{"formula": "MgAgAs-type LuNiSb", "xc": "PBEsol", "volume [Å³ per atom]": 19.6, "experiment": "volume = 20.04 Å³/atom (diffraction)"}